First-principles data

rhombohedral GaAlO₃ [R-3c] | HSEsol | computed lowest direct bandgap: 4.731 eV [experimental value: GaAlO3 (alloy, R-3c): band gap 6.45 eV (film, XPS energy-loss onset)]